DFT results

AgAlSiO4 in I-4 by SCAN -> V/N 13.4 Å³ per atom
SrAu2O2 in I41/amd by HSE06 -> V/N 17.8 Å³ per atom
orthorhombic magnesium nickel phosphide MgNi2P2 in Fmmm by GGA-PBEsol -> V/N 13.0 Å³ per atom
tetragonal Hf-Ir-Au-Sn compound HfIrAuSn in I-4m2 by r²SCAN -> V/N 18.2 Å³ per atom
tetragonal Fe-Pd-Pt compound Fe2PdPt in I-4m2 by EAM (force field) -> V/N 12.9 Å³ per atom
trigonal TiWSSe3 in P3m1 by GFN1-xTB (tight binding) (remark: doubtful: it relaxed to a cell whose proportions differ from the given one's by over 8%) -> V/N 18.3 Å³ per atom
tetragonal Nb-Ir-Cu compound NbIr2Cu in P4/mmm by GGA-PBEsol -> V/N 14.2 Å³ per atom
tetragonal Mg3BN3 in P4/mmm, -0.8% biaxial strain parallel to (001) by GGA-PBEsol -> V/N 10.5 Å³ per atom [experiment: unstrained Mg3BN3 (P63/mmc): volume 12.46 Å³/atom (diffraction)]
cubic Nb-Ir-Cu-Al compound NbIrCuAl in F-43m by GGA-PBEsol -> V/N 14.4 Å³ per atom
InGa2BAsP3 in Cm by HSE06 -> V/N 19.8 Å³ per atom
trigonal Ga3AsSb2 in P3m1, pressure: 8 GPa by r²SCAN -> V/N 24.1 Å³ per atom
orthorhombic tantalum palladium silicide Ta2PdSi2 in Immm by r2SCAN+SOC -> V/N 15.0 Å³ per atom